First-principles data

KTlCdSnTe4 (010) surface (I222, #23), 4.2 Å film
functional: GGA-PBEsol
conduction band minimum below the vacuum level: 4.47 eV

K2CdSbH (P21/m), (010) surface, 9.6 Å film
functional: AM05
conduction band minimum below the vacuum level: 1.43 eV

Ba2ThAg2Se5 (100) surface (C2/m, #12), 12.7 Å film
functional: HSE03
conduction band minimum below the vacuum level: 3.01 eV

double perovskite CaHe2ZrF6 (110) surface, 12.1 Å film
functional: r²SCAN+D3(BJ)-ATM
conduction band minimum below the vacuum level: 2.77 eV

ZnO (zinc oxide) (R3m, #160), (11-20) facet, 9.7 Å film
functional: r²SCAN+D3(BJ)-ATM
conduction band minimum below the vacuum level: 4.53 eV
observed: ZnO (P63mc): electron affinity = 4.38 eV ((11-20) face)

MgZn3SeTe3 (010) surface (Cm, #8), 8.5 Å film
functional: LDA
conduction band minimum below the vacuum level: 3.83 eV

YAgS2 (P-421m), (001) surface, 12.2 Å film
functional: GGA-PBEsol
conduction band minimum below the vacuum level: 3.67 eV

LiCdPSe4 (100) surface (I-4, #82), 9.3 Å film
functional: HSE
conduction band minimum below the vacuum level: 3.50 eV